First-principles data

With GGA-PBEsol, we obtain for hexagonal Ni2TiSi (space group P63/mmc) (lattice fixed to that of ScNi2Si) a D(E) averaged from about 0.2 eV below to about 0.2 eV above EF of 0.855 states/eV per atom.
With HSE12s, we obtain for trigonal Al2CuRh2 (space group P3m1) a D(E) averaged from about 0.2 eV below to about 0.2 eV above EF of 0.249 states/eV per atom.
Calculations on hexagonal AlAu3 (space group P-6m2) with GGA-PBEsol yield a D(E) averaged from about 0.2 eV below to about 0.2 eV above EF of 0.209 states/eV per atom, a Fermi-surface average of vF of 8.754 10⁵ m/s, an isotropically averaged Drude plasma energy of 5.878 eV, an intraband plasma energy for polarisation parallel to the basal plane of 5.756 eV, a Drude plasma energy ħω_p along the c axis of 6.114 eV and a product of resistivity and electron mean free path, averaged over directions of 15.59 10⁻¹⁶ Ω m².
With HSE06 hybrid DFT, we obtain for AgCoIn2Bi2 (space group F222) (remark: doubtful: it relaxed to a cell whose proportions differ from the given one's by over 8%) a D(E) averaged from about 0.2 eV below to about 0.2 eV above EF of 0.343 states/eV per atom, a spin polarization P close to the Fermi level of -4.70 % and a maximum atom-resolved spin moment of 2.009 Bohr magnetons.
With HSE06 hybrid DFT, we obtain for W2GeSi3 (space group C2) a D(E) averaged from about 0.2 eV below to about 0.2 eV above EF of 0.216 states/eV per atom.
With HSEsol, we obtain for rhombohedral ZrTe2 (zirconium(IV) telluride) (space group R-3m) (at 4.5 GPa) a D(E) averaged from about 0.2 eV below to about 0.2 eV above EF of 0.220 states/eV per atom and a Fermi-surface average of vF of 6.404 10⁵ m/s.
Calculations on hexagonal InPd5 (space group P-6m2) (lattice fixed to that of Ag5In) with HSE06 hybrid DFT yield a D(E) averaged from about 0.2 eV below to about 0.2 eV above EF of 1.005 states/eV per atom.
With HISS, we obtain for orthorhombic PbLu (space group Cmcm) (lattice fixed to that of ScPb) a D(E) averaged from about 0.2 eV below to about 0.2 eV above EF of 0.350 states/eV per atom and a Fermi-surface average of vF of 7.018 10⁵ m/s.
With GGA-PBEsol, we obtain for tetragonal VTiSi (space group P4/nmm) (-2% axial strain in the [100] direction) a D(E) averaged from about 0.2 eV below to about 0.2 eV above EF of 0.525 states/eV per atom, an E(ε) − E(0) of -0.462 meV/atom and a uniaxial normal stress (compression negative) of 0.642 GPa.
Calculations on hexagonal Hf2ScB6 (space group P6/mmm) with r2SCAN meta-GGA yield a D(E) averaged from about 0.2 eV below to about 0.2 eV above EF of 0.153 states/eV per atom.
Calculations on tetragonal GaCu2AgS4 (space group I-42m) with PBEsol+D3(BJ) yield a D(E) averaged from about 0.2 eV below to about 0.2 eV above EF of 0.634 states/eV per atom.
Calculations on TaRhCu2 (space group I-4m2) with r2SCAN meta-GGA yield a D(E) averaged from about 0.2 eV below to about 0.2 eV above EF of 0.564 states/eV per atom, a Fermi-surface average of vF of 2.087 10⁵ m/s, an isotropically averaged Drude plasma energy of 2.554 eV, an intraband plasma energy for polarisation parallel to the basal plane of 2.926 eV, a Drude plasma energy ħω_p along the c axis of 1.567 eV and a product of resistivity and electron mean free path, averaged over directions of 24.18 10⁻¹⁶ Ω m².
With DFT-LDA, we obtain for monoclinic AgKPCl6 (space group C2) (remark: doubtful: it relaxed to a cell whose proportions differ from the given one's by over 8%) a D(E) averaged from about 0.2 eV below to about 0.2 eV above EF of 0.323 states/eV per atom.
Calculations on CrRu3 (space group Pm-3m) with PBEsol+SOC yield a D(E) averaged from about 0.2 eV below to about 0.2 eV above EF of 1.075 states/eV per atom.
Calculations on Au2PdSn (space group R3m) with r2SCAN meta-GGA yield a D(E) averaged from about 0.2 eV below to about 0.2 eV above EF of 0.390 states/eV per atom, a Fermi-surface average of vF of 8.521 10⁵ m/s, an isotropically averaged Drude plasma energy of 6.506 eV, an intraband plasma energy for polarisation parallel to the basal plane of 6.384 eV, a Drude plasma energy ħω_p along the c axis of 6.744 eV and a product of resistivity and electron mean free path, averaged over directions of 10.93 10⁻¹⁶ Ω m².
Calculations on fluorite-type PtSn2 (space group Fm-3m) (+1% biaxial strain in the (111) plane) with optB88-vdW yield a D(E) averaged from about 0.2 eV below to about 0.2 eV above EF of 0.401 states/eV per atom, a Fermi-surface average of vF of 8.539 10⁵ m/s, an E(ε) − E(0) of 1.449 meV/atom and an average in-plane stress (tensile positive) of 0.871 GPa.
With LDA (VWN), we obtain for hexagonal Co3ZrSi2 (space group P6/mmm) a D(E) averaged from about 0.2 eV below to about 0.2 eV above EF of 0.629 states/eV per atom.
Calculations on orthorhombic ordered W0.75Mo0.25C (space group Pmm2) with GGA-PBEsol yield a D(E) averaged from about 0.2 eV below to about 0.2 eV above EF of 0.173 states/eV per atom, a shear modulus (VRH average) of 287.0 GPa, a VRH Young's modulus of 694.7 GPa, a VRH Poisson's ratio of 0.210, an aggregate compressional wave velocity VP of 7.455 km s⁻¹ and a S-wave velocity of the polycrystalline material of 4.515 km s⁻¹.
With SCAN, we obtain for tetragonal RhNb (space group P4/mmm) a D(E) averaged from about 0.2 eV below to about 0.2 eV above EF of 0.765 states/eV per atom and a Fermi-surface average of vF of 6.412 10⁵ m/s.
With HSE06 hybrid DFT, we obtain for TiW5 (space group P-3m1) a D(E) averaged from about 0.2 eV below to about 0.2 eV above EF of 0.459 states/eV per atom.
Calculations on tetragonal Mn2BaSb2 (space group I4/mmm) with MS-B86bl (remark: not the ground state) yield a D(E) averaged from about 0.2 eV below to about 0.2 eV above EF of 0.739 states/eV per atom, a spin polarization P close to the Fermi level of -35.68 % and a maximum atom-resolved spin moment of 3.755 Bohr magnetons. Measurements on it find an ordered moment of 3.83 μB (tetragonal ThCr2Si2-type, single crystal, for Mn, 6 K, single-crystal neutron diffraction).
Calculations on orthorhombic Cu3AgNi (space group Imm2) ((001) in-plane biaxial strain of +3%) with AM05 yield a D(E) averaged from about 0.2 eV below to about 0.2 eV above EF of 0.432 states/eV per atom.
Calculations on 2Ha-tantalum(IV) selenide with r2SCAN+D3(BJ) yield a D(E) averaged from about 0.2 eV below to about 0.2 eV above EF of 0.782 states/eV per atom.
With r2SCAN meta-GGA, we obtain for cubic InEr3O (space group Pm-3m) a D(E) averaged from about 0.2 eV below to about 0.2 eV above EF of 1.412 states/eV per atom, a spin polarization P close to the Fermi level of -72.11 % and a maximum atom-resolved spin moment of 2.611 Bohr magnetons.